DFT results

- YMnIr2Al (space group I-4m2): AM05 (remark: not the ground state) net magnetization 0.7 μB per atom
- VFeCoSn (space group F-43m): PBEsol+SOC net magnetization 0.5 μB per atom
- CrPt4 (space group I4/m): r²SCAN (remark: not the ground state) net magnetization 0.6 μB per atom
- plutonium(III) chloride (PuCl3) (space group P63/m), biaxially strained by +4.5% in the (0001) plane, cell otherwise fixed: BLYP+U net magnetization 1.2 μB per atom
- LiMnBr4 (space group I-4): GGA-PBEsol net magnetization 0.0 μB per atom
- yttrium nickelate (YNiO3) (space group R-3c), lattice fixed to that of LaNiO3: PBEsol+U net magnetization 0.2 μB per atom
- SrCo3O4 (space group P4/mmm): PBEsol+SOC net magnetization 0.6 μB per atom
- Sr2RuAlO6 (space group Fm-3m), +1.5% isotropic strain within the (001) plane: r2SCAN+SOC (remark: not the ground state) net magnetization 0.3 μB per atom
- TaIrCoAl (space group R3m), biaxially strained by -3% in the (110) plane, cell otherwise fixed: GGA-PBEsol net magnetization 0.0 μB per atom
- Pb2CrO4 (space group I4/mmm): DFT-LDA net magnetization 0.3 μB per atom
- CoNbO3 (space group R-3): PBEsol+SOC net magnetization 0.0 μB per atom
- FePd2Rh (space group I-4m2), under an applied pressure of 4 GPa: r²SCAN net magnetization 1.2 μB per atom
- Ba6Co2NiGe3 (space group Cm): GGA-PBEsol net magnetization 0.1 μB per atom
- ScCoPtAg (space group Pmmm): optB88-vdW+SOC net magnetization 0.2 μB per atom
- RbVI3 (space group P63/mmc): B3LYP (remark: not the ground state) net magnetization 0.6 μB per atom
- Sr2CoAuP2 (space group P-6m2): GGA-PBEsol (remark: doubtful) net magnetization 0.2 μB per atom
- FeGa (space group Pm-3m): MS-PBEl net magnetization 1.0 μB per atom
- CoCuAu8 (space group Cmmm): GGA-PBEsol (remark: not the ground state) net magnetization 0.1 μB per atom
- Cs2CoCl6 (space group Fm-3m): LDA+U net magnetization 0.1 μB per atom
- VWO5 (space group P4/n): r2SCAN+D3(BJ) net magnetization 0.1 μB per atom
- InNiBi (space group F-43m), lattice fixed to that of InNiSb: DFT-LDA net magnetization 0.0 μB per atom
- In2MnZnF6 (space group Fm-3m): HSE net magnetization 0.5 μB per atom
- cubic perovskite strontium ferrate(IV) (space group Pm-3m), +4.5% axial strain in the [001] direction: r²SCAN net magnetization 0.8 μB per atom; vs measured: unstrained SrFeO3 (Pm-3m): saturation moment per atom = 0.7 μB (in a saturating field, 4 K, pulsed-field magnetization along [111])
- YMn2GeSi (space group I4mm): GGA-PBEsol net magnetization 0.7 μB per atom